First-principles data

DFT (LDA) gives cubic Rh3Au (Pm-3m, cubic) a formation energy from the elements of 0.22 eV/atom.
r²SCAN+rVV10 gives orthorhombic V6WPd (Fmmm, orthorhombic) a mean atomic volume of 13.6 A^3/atom.
PBEsol+SOC predicts that cubic Laves phase YCo2 (Fd-3m, cubic) (-1.6% equibiaxial strain in (111)) has a density of states N(E) averaged over approximately EF ± 0.2 eV of 1.333 states/eV per atom, a largest single-site spin moment (m_max) of 0.912 μ_B and a maximum absolute m_orb over all atomic sites of 0.071 μ_B.
HSEsol predicts that orthorhombic PbMgS2 (Pmmn, orthorhombic) has a calculated minimum direct band gap of 2.403 eV.
hybrid DFT (HSE06) predicts that orthorhombic MgVO3 (Cmcm, orthorhombic) (+0.8% equibiaxial strain in (100)) has a mean atomic volume of 14.0 A^3/atom. As measured, unstrained MgVO3 (Cmmm) has a volume of 13.88 Å³/atom (diffraction).
DFT (r2SCAN) predicts that orthorhombic In4B3P7 (Imm2, orthorhombic) (at p = 3 GPa) has a mean atomic volume of 18.1 A^3/atom.
HSE06+D3 predicts that Bi4As2Se3 (P-3m1) (-0.75% uniaxial strain along [1-100]) has a calculated energy gap of 0.75 eV.
DFT (LDA) gives Ir5CoAl4 (P4/mmm) a density of states N(E) averaged over approximately EF ± 0.2 eV of 0.551 states/eV per atom, an electron spin polarization in an energy window around EF of -59.03 % and a largest single-site spin moment (m_max) of 1.887 μ_B.
DFT (LDA) predicts that C6H4S4 (P-1) (at 0.5 GPa) has a reciprocal of the direction-averaged inverse hole effective mass of 2.351 mₑ.
DFT (r2SCAN) predicts that hexagonal CaGa2Bi2 (P63/mmc, hexagonal) has a formation energy from the elements of -0.37 eV/atom.
v2-sregTM predicts that B2 TiRu (+1.5% strain along the [111] axis, no transverse cell relaxation) has a density of states N(E) averaged over approximately EF ± 0.2 eV of 0.244 states/eV per atom and a mean Fermi velocity ⟨vF⟩ of 7.040 10⁵ m/s.
PET-OMat-S (machine-learned potential) gives Sn2Si7C (R3m) a lowest zone-center optical phonon frequency (negative if imaginary) of 50.44 cm⁻¹.
OFR2 gives triclinic C12H10I2CdN2O4 (P-1, triclinic) a calculated minimum direct band gap of 1.776 eV.
DFT (PBEsol) predicts that trigonal AlB2N2P (P3m1, trigonal) has a formation energy from the elements of -0.67 eV/atom.
HLE17 predicts that CdZn3S2Se2 (Pmm2) has a reciprocal of the direction-averaged inverse hole effective mass of 0.509 mₑ.
DFT (PBEsol) gives tetragonal K2Mg2SbBi (P4mm, tetragonal) a reciprocal of the direction-averaged inverse hole effective mass of 0.482 mₑ, a Voigt–Reuss–Hill shear modulus of 14.52 GPa, an aggregate Young's modulus Y (VRH) of 36.08 GPa, a second-order elastic constant C11 of 54.01 GPa and a second-order elastic constant C12 of 7.21 GPa.